How well do first-principles methods describe MnFeCoGa (F-43m)?

### Net moment
| source | value | notes |
|---|---|---|
| measured | 0.8 μB | saturation moment per atom, 5 K, SQUID magnetometry |
| measured | 0.8025 μB | saturation moment per atom, 5 K, SQUID magnetometry |
| r2SCAN | 1.468 μB/atom | calculated |
| optB88-vdW | 0.76 μB/atom | calculated |
| PBEsol | 0.762 μB/atom | calculated |
| PBE | 0.763 μB/atom | calculated |

### Lattice constant a
| source | value | notes |
|---|---|---|
| measured | 5.81 Å | powder XRD |
| measured | 5.811 Å | 300 K, powder X-ray diffraction |
| PBEsol | 5.623 Å | calculated |